First-principles data

SnGeSe4 (C2/m), -1.5% biaxial strain in the (100) plane
functional: r2SCAN+D3(BJ)
average volume per atom: 24.2 Å³/atom

SrCo3O4 (P4/mmm, No. 123)
functional: PBEsol
density of states N(E) averaged over approximately EF ± 0.4 eV: 1.022 states/eV per atom
spin polarisation near the Fermi level: -78.06 %
highest Gamma-point phonon wavenumber of the calculated cell: 593.8 cm⁻¹
largest on-site spin moment: 1.618 μ_B

YAuCu (I4mm)
functional: HSE06
elastic Debye temperature θD: 214.4 K

Ga2AlN3 (P3m1, No. 156)
functional: GW (G₀W₀@HSE06)
computed electronic band gap: 4.21 eV
expt.: Ga2AlN3 (alloy, P63mc): band gap = 4.09 eV (film, photoluminescence peak)

Au2RuBr6 (R-3, No. 148), lattice parameters set to Ag2RuBr6 values
functional: HSE06
computed electronic band gap: 0.00 eV

La2Cu4Zn2GaSn (C222, No. 21)
functional: r²SCAN
density: 7.435 g cm⁻³
nearest-neighbor distance averaged over all atoms: 2.632 Å
a: 6.083 Å
b-axis length: 10.46 Å
unit cell dimension c: 5.976 Å
average Cu-site bond length (5 nearest neighbors): 2.527 Å

CoNiAl2 (P4/mmm, No. 123)
functional: PBEsol+DMFT
largest lasting magnetic moment of any d shell in the paramagnetic regime: 0.336 μ_B
maximum equal-time d-shell moment: 1.345 μ_B
ratio of the quasiparticle effective mass to the band mass: 1.502

Ga3Al2As2Sb3 (R3m, No. 160)
functional: SevenNet-0 (machine-learned potential)
shear modulus (VRH average): 19.54 GPa
E_Hill: 51.72 GPa
single-crystal elastic constant C11: 76.46 GPa
single-crystal elastic constant C12: 36.09 GPa
single-crystal elastic constant C13: 32.23 GPa
single-crystal elastic constant C33: 84.35 GPa